formula & space group & functional & result & measured \\
\hline
NaNbO3 & R3c & r2SCAN & formation energy from the elements -2.74 eV atom⁻¹ & NaNbO3 (orthorhombic perovskite, Pbcm): formation enthalpy -1299 kJ/mol (powder, 298 K, oxide melt solution calorimetry with thermochemical cycle) \\
Cs4NiPtAs4 & C2/m & HSE06 & volume per atom 33.8 Å^3/atom & - \\
CaMoB$_4$ (calcium molybdenum boride) & No. 55 & r2SCAN & theoretical density 4.68 g/cm^3; energy relative to competing phases 71 meV atom⁻¹; cohesive energy 5.81 eV atom⁻¹; N(E$_F$) 0.10 per eV per atom & - \\
Rb4P3 & Cmcm & r2SCAN+rVV10 & formation energy from the elements -0.50 eV atom⁻¹ & - \\